{"formula": "CdSb₂TiS₆", "sg": "R3, #146", "case": "point defect V_Sb⁰ (site 1 of 2), 30-atom host supercell", "xc": "PBEsol", "mean outward shift of the defect site's first shell of neighbours [Å]": -0.043, "largest shift of a host atom [Å]": 0.725}
{"formula": "Ta₅VC₆", "sg": "C2/m, #12", "case": "(100) slab, 6.6 Å thin film", "xc": "PET-MAD-S 1.6 (machine-learned potential)", "surface energy [J/m2]": 1.4}
{"formula": "Na2CdSnS4", "sg": "I-42m", "case": "(001) surface, 16.4 Å film", "xc": "PBE", "electron affinity [eV]": 5.5}
{"formula": "WMoSe₄", "sg": "P-3m1, #164", "case": "point defect Sb_Se (site 2 of 4), on 1 of 24 sublattice sites", "xc": "LDA", "remark": "doubtful: it includes the strain energy of another functional's geometry", "substitution energy [eV]": 2.3}
{"formula": "Pd2Ni3", "sg": "C2/m", "xc": "MACE-MPA-0 (machine-learned potential)", "volume [Å³/atom]": 13}
{"formula": "Ti₂TaNbSi₈", "sg": "Cm, #8", "case": "point defect V_Si⁰ (site 3 of 6), 24-atom supercell, elemental reference states", "xc": "PET-OMat-S (machine-learned potential)", "formation energy [eV]": 0.9}
{"formula": "NaGa₄", "sg": "I4/mmm, #139", "case": "(100) slab, 8.4 Å thin film", "xc": "PET-OMAD-S (machine-learned potential)", "surface energy [J/m2]": 0.6}
{"formula": "alpha-GeTe", "case": "(11-20) slab, 10.6 Å thin film", "xc": "PBE", "mean distance to the nearest neighbour [Å]": 2.734, "distance between the film's outermost nuclei [Å]": 8.349, "shortest distance between two atoms [Å]": 2.642}
{"formula": "I-AuBr", "xc": "PET-MAD-S 1.6+D3(BJ) (machine-learned potential)", "volume [Å³/atom]": 28, "observed": "volume 27.85 Å³/atom (diffraction)"}
{"formula": "hexagonal diamond Si", "case": "point defect V_Si⁰, 36-atom host supercell", "xc": "mBJ", "computed widest gap near the Fermi level [eV]": 0.277, "computed gap between filled and empty levels [eV]": 0.000, "observed": "undoped Si (4-layer polytype, P63/mmc): band gap 1.2 eV (optical transmission)"}
{"formula": "β-AlGaO3", "sg": "C2/m", "xc": "HSE06@PBE", "computed smallest direct gap [eV]": 4.843, "observed": "AlGaO3 (alloy, R-3c): band gap 6.45 eV (film, XPS energy-loss onset)"}
{"formula": "hcp Ag", "case": "point defect Agᵢ⁰, 36-atom supercell, elemental reference states", "xc": "PBEsol", "formation energy [eV]": 3.8}
{"formula": "LaB₄C₂", "sg": "Amm2, #38", "xc": "PBEsol", "remark": "doubtful", "density of states within about 0.4 eV of the Fermi level [states/eV per atom]": 0.197}
{"formula": "WS₂", "sg": "P6₃/mmc, #194", "case": "isolated sheet, 3 layers thick", "xc": "r²SCAN", "electron affinity [eV]": 4.1, "observed": "WS2 (R3m): electron affinity 3.62 eV (film, 1 layer, inverse photoemission with UPS)"}
{"formula": "ZrSnTe₄", "sg": "P-3m1, #164", "case": "point defect Sb_Sn, on 1 of 4 sublattice sites", "xc": "PBE+D3(BJ)", "substitution energy [eV]": 0.4}
{"formula": "beta-HfNI", "case": "isolated sheet, 1-layer", "xc": "HSE03", "electron affinity [eV]": 3.8}